Q: What does rVV10 give for C5H11NO2 (space group P21/c) (at 4 GPa) (remark: doubtful: two programs disagree under rVV10)?
A: The mean electron mass is 4.14 m_e.

Q: What does TASK give for tetragonal Na2ZnSiSe4 (space group I-4, No. 82) (at 4 gigapascals)?
A: The mean electron mass is 1.00 m_e.

Q: What does DFT-LDA give for triclinic C14H14N4O4 (space group P-1, No. 2) (at 4 gigapascals)?
A: The mean electron mass is 2.34 m_e.

Task: estimate the DFT (PBEsol) result for tetragonal In2GaAl2N5 (space group I-4m2, No. 119).
Answer: mean electron mass 0.15 m_e

Task: estimate the r2SCAN meta-GGA result for tetragonal PbTa2O6 (space group P4/mmm, No. 123) (remark: doubtful).
Answer: mean electron mass 0.47 m_e

Task: estimate the r2SCAN meta-GGA result for hexagonal La3CuZrS7 (space group P6_3, No. 173) (biaxially strained by +1.2% in the (10-10) plane).
Answer: mean electron mass 0.78 m_e

Task: estimate the HSE06+D3 result for CNH6F (space group R3m).
Answer: mean electron mass 0.91 m_e

Q: What does DFT (PBEsol) give for hexagonal ZnTe (space group P6_422, No. 181) (-3.6% equibiaxial strain in (11-20), other strain components zero)?
A: The mean electron mass is 0.07 m_e.
As measured, unstrained ZnTe (F-43m) has an electron mass of 0.13 m_e.

Task: estimate the r2SCAN meta-GGA result for rhombohedral NaScBi2O6 (space group R3, No. 146).
Answer: mean electron mass 0.51 m_e

Q: What does DFT (PBEsol) give for γ-Li3PO4?
A: The mean electron mass is 0.62 m_e.

Task: estimate the HSE06 hybrid DFT result for CaPb3Ge2O8 (space group C2) (+0.5% uniaxial strain along [010]) (remark: doubtful).
Answer: mean electron mass 1.21 m_e

Q: What does BLYP give for triclinic MnTiF6 (space group P-1, No. 2) (biaxially strained by -1% in the (010) plane) (remark: doubtful)?
A: The mean electron mass is 3.02 m_e.